* PbTaP2Cl (space group Ima2, orthorhombic): PBEsol calculated band gap 0.00 eV
* SnWO5 (space group I4mm, tetragonal): HSE06@PBE calculated band gap 4.01 eV
* La5YO9 (space group R3): PBE calculated band gap 3.94 eV
* ordered Sn0.5Si0.5HfO4 (space group P2, monoclinic): HSE06@PBE calculated band gap 5.43 eV
* TiSnS4, 2D sheet: PBE (remark: doubtful: the gap is so narrow that the bands may be crossed or inverted) calculated band gap 0.06 eV
* WSTe (space group P-6m2, hexagonal), 30% unlike-species pairs, P3m1 ordering: PBE+D3(BJ) calculated band gap 0.00 eV
* sodium bismuth sulfide (NaBiS2) (space group I41/amd, tetragonal): PBE calculated band gap 0.85 eV; vs observed: NaBiS2 (alloy, Fm-3m): band gap 1.4 eV (nanostructure, optical absorption)
* Ba2TiSnO6 (space group Amm2, orthorhombic), +2.4% strain applied along the [100] axis: WC calculated band gap 2.04 eV